Simulation summary

wurtzite MgO (space group P63mc), N substituting for O, 6.25% N
functional: DFT-PBE
total spin magnetic moment of the cell: 1 μ_B
maximum atom-resolved spin moment: 0.577 μ_B

hcp titanium, (0001) slab, d_slab = 6.9 Å
functional: PW91
work function φ: 3.94 eV
experimental value: work function = 4.45 eV ((0001) face)

VMn3O8 (space group R-3m), sheet, 1 layer
functional: PBE+D3(BJ)
mean nearest-neighbour (NN) spacing: 1.922 Å
thickness between the outermost atoms: 1.923 Å
lattice parameter along the a axis: 5.773 Å

TiVGe4 (space group F222)
functional: DFT-PBEsol
lattice parameter along the a axis: 4.900 Å
b: 8.413 Å
lattice parameter c: 8.643 Å
theoretical density: 7.259 g cm⁻³
mean nearest-neighbour (NN) spacing: 2.580 Å
smallest interatomic separation: 2.578 Å

In5Ga3Al2As10 (space group Pm)
functional: DFT-PBE
theoretical density: 4.954 g cm⁻³
mean nearest-neighbour (NN) spacing: 2.543 Å
lattice parameter along the a axis: 7.319 Å
b: 4.218 Å
lattice parameter c: 17.40 Å
conventional unit cell angle β: 98.17 degrees

ZnSn3O4 (space group I4mm), 2D slab, layer count 2
functional: r²SCAN+D3(BJ)-ATM
effective mass of electrons: 0.79 m_e

Nb2W2Se5Te3 (space group P3m1), point defect V_Nb (q = 0) (next to 6 Se), 36-atom cell, μi = μi(pure element)
functional: rev-vdW-DF2
defect formation enthalpy ΔHf: 4.64 eV

Hf2SSe2Te (space group P3m1)
functional: DFT (LDA)
remark: doubtful: it includes the strain energy of another functional's geometry
formation energy per atom: -1.27 eV/atom

Si3GeSn2 (space group P3m1)
functional: SevenNet-l3i5 (machine-learned potential)
formation energy per atom: 0.13 eV/atom

wurtzite indium(III) arsenide (space group P63mc)
functional: GFN1-xTB (tight binding)
V/N: 28.1 Å^3/atom
experimental value: InAs (F-43m): volume = 27.79 Å³/atom (diffraction)

PbSnSSe (space group R3m), (11-20) slab, d_slab = 6.3 Å
functional: vdW-DF-cx
remark: doubtful: it includes the strain energy of another functional's geometry
specific surface energy: 0.66 J/m2

Ba3CaRu2O9 (space group P-3m1)
functional: DFT-PBEsol
remark: doubtful
density of states within about 0.4 eV of the Fermi energy: 0.561 states/eV per atom